Simulation summary

Sn2HfTiO6 (space group Amm2) by r2SCAN → E_f -2.6 eV per atom
ScZn2 (space group I4/mmm) by PBEsol → lowest q = 0 optical phonon frequency ν_opt (minus sign if imaginary) 148.2 cm⁻¹
MgZn3O4 (space group Cm) by LDA → theoretical band gap 1.3 eV [lab value: MgZn3O4 (alloy, P63mc): band gap = 3.83 eV (film, optical absorption)]
V5B2Si T2 phase, +2% uniaxial strain along [001], other dimensions held by r2SCAN → average DOS within approximately ±0.4 eV of the Fermi level 0.436 states/eV per atom, σ (uniaxial, tension positive) 8.186 GPa
InP (space group P-6m2) by PBE → atomic volume 22 Å3/atom [lab value: InP (F-43m): volume = 25.03 Å³/atom (diffraction)]
PdCo3Si4 (space group R3) by MACE-MPA-0 (machine-learned potential) (remark: without LO-TO splitting) → highest phonon wavenumber at q = 0 (without LO–TO splitting) 388 cm⁻¹
Ni3PtSi4 (space group Pm), -1.2% uniaxial strain along [001] by PBEsol → average DOS within approximately ±0.2 eV of the Fermi level 0.263 states/eV per atom, E_strained − E_unstrained 0.843 meV/atom, σ (uniaxial, tension positive) -1.943 GPa
WMo4 (space group I4/m), +1% biaxial strain in the (100) plane by LDA → c-axis length 3.143 angstrom, mass density 12.33 g/cm³, average nearest-neighbor distance 2.692 angstrom, minimum distance from Mo to its nearest neighbors 2.690 angstrom, maximum distance from Mo to its first-shell neighbors 2.724 angstrom, (100) out-of-plane strain -0.837 %